First-principles data

1. Mn<sub>2</sub>CdO<sub>3</sub> (P-3m1, no. 164): r2SCAN+U V/N 12 Å3/atom
2. Zr<sub>7</sub>Y<sub>3</sub>Si<sub>8</sub> (P1, no. 1): r2SCAN V/N 20 Å3/atom
3. K2NaCrF6 (Fm-3m): r2SCAN+U V/N 14 Å3/atom [expt.: volume = 14.17 Å³/atom (293 K, diffraction)]
4. Os<sub>2</sub>AgNaO<sub>6</sub> (C2/c, no. 15): r2SCAN V/N 13 Å3/atom
5. CdK<sub>2</sub>O<sub>2</sub> (I4/mmm, no. 139): PBE V/N 22 Å3/atom [expt.: CdK2O2 (Pbcn): volume = 19.20 Å³/atom (diffraction)]
6. PaLi<sub>3</sub>Se<sub>4</sub> (C2/m, no. 12): r2SCAN+rVV10 V/N 22 Å3/atom
7. Pb<sub>2</sub>CaTe<sub>3</sub> (R-3c, no. 167): r2SCAN+rVV10 V/N 34 Å3/atom
8. CaHfO<sub>4</sub>H<sub>2</sub> (Pnc2, no. 30), NSP calculation: r2SCAN+rVV10 V/N 10 Å3/atom
9. GeSb<sub>3</sub>AsTe<sub>4</sub> (Cm, no. 8): r2SCAN+D4 V/N 30 Å3/atom
10. Bi<sub>2</sub>Au<sub>3</sub>K<sub>3</sub> (R-3m, no. 166): PBE V/N 33 Å3/atom
11. Mg<sub>2</sub>BN<sub>2</sub>H (Imm2, no. 44): r2SCAN V/N 13 Å3/atom
12. BiAsPoO<sub>2</sub> (P2<sub>1</sub>/c, no. 14): r2SCAN+rVV10 V/N 22 Å3/atom